Simulation summary

[PET-MAD-S 1.6 (machine-learned potential)] MgTi2B6 (P6/mmm): compression modulus = 167 GPa
[MEAM (force field)] AlN (F-43m, cubic), -1.5% biaxial strain in the (001) plane: mean atomic volume = 10.3 Å3/atom; vs measured: unstrained AlN (P63mc): volume = 10.43 Å³/atom (diffraction)
[LDA] α-N4Si3 (P31c, trigonal), +4.5% biaxial strain in the (11-20) plane: calculated smallest valence-to-conduction band gap at the same k-point = 4.386 eV; vs measured: unstrained N4Si3 (P31c): optical gap = 5.6 eV (powder, diffuse reflectance edge)
[MACE-MPA-0 (machine-learned potential)] AgBaO2 (Cmmm, orthorhombic): maximum zone-centre vibrational frequency of the computational cell = 408.0 cm^-1
[PBEsol+SOC] AlBiLaO6Ti (R3, rhombohedral): net spin moment = 0.08 μ_B/atom
[MACE-MPA-0 (machine-learned potential)] Al2KRbSi2 (P4mm, tetragonal): C44 = 12.29 GPa, ν (Hill average) = 0.206, polycrystalline longitudinal sound velocity = 3.730 km s⁻¹, polycrystalline transverse sound velocity = 2.270 km s⁻¹, elastic Debye temperature θD = 250.2 K
[BEEF-vdW] MoNi4 (R-3m, rhombohedral): net spin moment = 0.36 μ_B/atom
[PET-OMAD-S+D3(BJ) (machine-learned potential)] In2GaAl3P6 (P-4m2): G_Hill = 36.39 GPa, Young's modulus (Voigt–Reuss–Hill average) = 94.96 GPa, C11 = 139.5 GPa, C12 = 38.91 GPa, C13 = 64.83 GPa, C33 = 113.2 GPa
[GGA-PBEsol] Ga2NP (P3m1, trigonal) (remark: without LO-TO splitting): maximum zone-center phonon frequency (no LO-TO splitting) = 618 cm^-1
[LDA] C2NbTa2 (R-3m, rhombohedral): mean atomic volume = 12.4 Å3/atom
[GGA-PBEsol] MnFe3 (Pm-3m) (remark: doubtful): mean atomic volume = 10.0 Å3/atom
[GGA-PBEsol] Sc4Se3STe2 (C2), -1% biaxial strain in the (010) plane: wavenumber of the lowest-lying optical phonon at the Brillouin zone centre (negative if imaginary) = 23.83 cm^-1
[GGA-PBEsol] InGaTe (P3m1), -1% uniaxial strain along [0001] (remark: without LO-TO splitting): maximum zone-center phonon frequency (no LO-TO splitting) = 136 cm^-1
[HSE06] CdCuSi (F-43m): calculated E_gap = 0.00 eV
[DD-r²SCANH] Ba2MgS4Sr (P2/m, monoclinic): calculated smallest valence-to-conduction band gap at the same k-point = 3.801 eV
[GGA-PBEsol] Cd4OS3 (P-43m, cubic): compression modulus = 70 GPa